Benchmark for Er2RhSi3 (P63/mmc)

### Volume
| source | value | notes |
|---|---|---|
| r²SCAN | 18.45 Å³/atom | calculated |
| r2SCAN+rVV10 | 18.32 Å³/atom | calculated |
| measured | 18.42 Å³/atom | diffraction |